Simulation summary

compound & symmetry & case & method & remark & result & measured \\
\hline
ordered Ba$_{0.5}$Ca$_{0.5}$FeO$_{3}$ & P4/mmm & - & hybrid DFT (HSE06) & - & near-Fermi-level density of states (DOS, window half-width ≈ 0.4 eV) 0.092 states/eV per atom; spin polarisation of the electronic states near the Fermi level 97.93 %; maximum local spin moment 3.601 Bohr magnetons & - \\
ordered Ta$_{0.8125}$Nb$_{0.1875}$ & Amm2 & neutral niobium vacancy (next to 2 Nb and 6 Ta), 32-atom cell, Ta-rich growth conditions & DFT (r2SCAN) & - & defect formation energy 3.01 eV & - \\
Ru$_{2}$PtAl$_{3}$ (101) surface & P4/mmm & film thickness 8.6 Å & hybrid DFT (HSE06) & - & near-Fermi-level density of states (DOS, window half-width ≈ 0.2 eV) 0.312 states/eV per atom & - \\
Hf$_{3}$S$_{2}$SeTe$_{3}$ & R3 & two-dimensional (2D) nanosheet, 4 monolayers & HSE06+D3(BJ) & doubtful: this k-mesh is coarse for a metal & ionization potential (IP) 4.98 eV & - \\
LaMnO$_{3}$ & Pnma & - & vdW-DF-cx & - & maximum local spin moment 3.537 Bohr magnetons & ordered moment 3.7 μB (orthorhombic, for Mn, 4.2 K) \\
Zr3CuAl3Si2 & P31m & - & r²SCAN+SOC & doubtful: the average over energy may be far from the value at the Fermi level itself, and can even change the other way & near-Fermi-level density of states (DOS, window half-width ≈ 0.4 eV) 0.355 states/eV per atom & - \\
GaS & C2/m & - & HSE06+D3(BJ) & - & calculated bandgap 2.76 eV & GaS (P63/mmc): band gap 2.5 eV \\
MoPAs & C2/m & neutral arsenic vacancy, 36 atoms/cell & DFT (r2SCAN) & - & average outward breathing displacement of the defect's nearest neighbours 0.000 Å; max. displacement of host atoms 0.163 Å & - \\
BaNiSn$_{2}$ & R$\bar{3}$m & - & DFT (PBEsol) & - & heat of formation -0.51 eV atom⁻¹ & - \\
Hg$_{2}$ZnSTe$_{2}$ (100) surface & I$\bar{4}$m2 & film thickness 10.9 Å & DFT (LDA) & - & ionization potential (IP) 5.21 eV & - \\
BaMgLaBiO$_{5}$ & Imm2 & - & DFT (r2SCAN) & - & volume per atom 15.2 Å^3/atom & - \\
HfSSe & P2$_{1}$/m & two-dimensional (2D) nanosheet, 2 monolayers & rev-vdW-DF2 & - & fraction of incident light absorbed by the unsupported film at 589 nm 23.20 %; fraction of incident light absorbed by the unsupported film at 193 nm 25.82 % & - \\
Ta3B4 & Immm & - & hybrid DFT (HSE06) & - & volume per atom 10.3 Å^3/atom & volume 10.30 Å³/atom (diffraction) \\
Bi$_{2}$Sb$_{4}$SeTe$_{8}$ & Cm & two-dimensional (2D) nanosheet, 2 monolayers & HSE06+D3 & doubtful & electron affinity (EA) 4.20 eV & - \\
LaYTa2O8 & C2 & - & DFT (r2SCAN) & - & unit-cell edge length a 7.118 Å; b lattice parameter 11.21 Å; unit cell dimension c 5.115 Å & - \\
rock-salt CrN & Fm$\bar{3}$m & gallium dopant on a chromium site, site fraction 1/16 & PBEsol+DMFT & not the ground state & largest long-lived d-shell local moment in the paramagnetic state 2.661 Bohr magnetons; largest instantaneous d-electron local moment 2.912 Bohr magnetons & - \\
SrCaNI (11$\bar{2}$0) surface & R$\bar{3}$m & film thickness 9.6 Å & HISS & - & electron affinity (EA) 1.93 eV & - \\
ordered Rb$_{0.5}$K$_{0.5}$CdAs (11$\bar{2}$0) surface & P$\bar{3}$m1 & film thickness 6.8 Å & DFT (r2SCAN) & - & electron affinity (EA) 3.31 eV & - \\
Pt$_{3}$In$_{2}$ & P6$_{3}$/mmc & hafnium dopant on an indium site (site 2 of 3), site fraction 1/16 & DFT (PBEsol) & - & substitutional energy -0.94 eV & - \\
La4SbTe7 & P-4m2 & neutral Te vacancy (site 5 of 5), 24-atom cell, from the pure elements & WC & doubtful: it includes the strain energy of another functional's geometry & defect formation energy 3.60 eV & - \\
TaNb$_{3}$Mo & P$\bar{1}$ & bismuth dopant on a tantalum site, site fraction 1/6 & r²SCAN+SOC & doubtful: it includes the strain energy of another functional's geometry & substitutional energy 0.88 eV & - \\
InAl$_{3}$BAs$_{5}$ (11$\bar{2}$0) surface & R3m & film thickness 3.9 Å & HISS & - & calculated bandgap 2.35 eV & - \\
Pt$_{2}$Cu$_{13}$ (100) surface & P$\bar{1}$ & film thickness 10.6 Å & r²SCAN+SOC & - & near-Fermi-level density of states (DOS, window half-width ≈ 0.2 eV) 0.353 states/eV per atom & - \\
Zr$_{4}$PdAg & P4/mmm & - & hybrid DFT (HSE06) & - & near-Fermi-level density of states (DOS, window half-width ≈ 0.4 eV) 0.475 states/eV per atom & - \\
Co$_{8}$Pt & I4/mmm & neutral oxygen interstitial defect, 27 atoms/cell & DFT (r2SCAN) & - & max. displacement of host atoms 0.189 Å & - \\
Ge$_{3}$Zr$_{2}$TiO$_{9}$ & P3 & boron dopant on a germanium site (site 2 of 3), site fraction 1/9 & PET-OMat-S (machine-learned potential) & - & substitutional energy 0.07 eV & - \\
LiCaUF8 & I-4, No. 82 & uranium-site tungsten, site fraction 1/4 & DFT (PBEsol) & - & maximum local spin moment 1.002 Bohr magnetons & - \\
Cr$_{4}$VTe$_{8}$ & P$\bar{3}$m1 & titanium dopant on a chromium site (8-fold site), site fraction 1/8 & DFT (PBEsol) & - & substitutional energy -1.75 eV & - \\
ZrNbMn$_{4}$ (10$\bar{1}$0) surface & P$\bar{3}$m1 & film thickness 4.2 Å & DFT (PBEsol) & - & γ$_{surf}$ 2.89 J/m² & - \\
Nb$_{4}$GaC$_{3}$ & P6$_{3}$/mmc & - & DFT (LDA) & - & near-Fermi-level density of states (DOS, window half-width ≈ 0.4 eV) 0.302 states/eV per atom & - \\
Ba$_{2}$UMnS$_{5}$O & I4mm & - & hybrid DFT (HSE06) & - & effective mass of electrons 1.55 mₑ & - \\
Mg$_{7}$In$_{2}$Ga$_{2}$ & C2/m & lead dopant on an indium site, site fraction 1/6 & r²SCAN+SOC & doubtful: it includes the strain energy of another functional's geometry & substitutional energy 0.20 eV & - \\